Calculated properties

We ran HSE06 hybrid DFT on HgCd3Te4 (P-43m) and found that its computed band gap is 1.06 eV. In the lab, Cd0.75Hg0.25Te (alloy, F-43m) shows an optical gap of 1.15 eV (film, electrodeposited as x = 0.72, annealed at 300 C with Hg loss, optical absorption).
When ordered HgSe0.75S0.25 (P-4m2) is calculated with r2SCAN meta-GGA, the computed band gap is 0.00 eV.
We ran r2SCAN meta-GGA on B4Cr (Pnnm) and found that its computed band gap is 0.00 eV.
When SSeSi (P21/c) is calculated with B3LYP, the computed band gap is 4.39 eV.
We ran HSE06 hybrid DFT on BaYCuTe3 (Cmcm) and found that its computed band gap is 1.18 eV.
We ran G0W0 with spin-orbit coupling on AgGaMgTe3 (C2221) and found that its computed band gap is 1.83 eV.
We ran HSE06 hybrid DFT on Cs2Mg3Te4 (Ibam) and found that its computed band gap is 3.40 eV.
When CaO6SiTe (P312) is calculated with r2SCAN meta-GGA, the computed band gap is 4.29 eV.
When Bi3In3La2 (Pmmm) is calculated with r²SCAN+rVV10, the computed band gap is 0.00 eV.
When cubic BaO3Zr is calculated with QSGW, the computed band gap is 6.40 eV. Experiment gives it a band gap of 4.93 eV (powder, diffuse reflectance).
We ran G0W0 with spin-orbit coupling on orthorhombic Se2Si and found that its computed band gap is 3.49 eV. In the lab, Se2Si (phase not stated) shows a band gap of 2.4 eV.
When ordered Cd0.75Zn0.25Se (I-42m) is calculated with HSE06 hybrid DFT, the computed band gap is 1.69 eV.